Experiment gives Rb2SbCl6 (Fm-3m) a volume of 28.96 Å³/atom (293 K, diffraction). With r2SCAN+rVV10, we obtain for Rb₂SbCl₆ in Fm-3m, no. 225 a volume of 28 Å³/atom.
Calculations on CeNiCu in Pnma, no. 62 with r²SCAN yield a volume of 17 Å³/atom.
With PBE, we obtain for Mn₂WO₆ in P-31c, no. 163 a net moment of 0.2 μB/atom.
Calculations on NaLi₂N₃ in Pmmm, no. 47 with r²SCAN yield a volume of 11 Å³/atom.